Computed values

* YGaN2 (space group P-4m2): SevenNet-l3i5 (machine-learned potential) average volume per atom 15.0 A^3/atom
* zinc blende SiGe (space group F-43m), +3.6% shear strain between [110] and [001]: TPSS energy difference ΔE with respect to the unstrained lattice 6.082 meV/atom, shear stress 2.477 GPa
* body-centered cubic Al: SevenNet-0 (machine-learned potential) average volume per atom 16.7 A^3/atom [expt.: Al (Fm-3m): volume 16.41 Å³/atom (diffraction)]
* delafossite ScCuO2 (space group R-3m), at 1.5 GPa: DFT-r2SCAN (remark: doubtful) direction-averaged hole mass m_h (harmonic mean) 0.978 m_e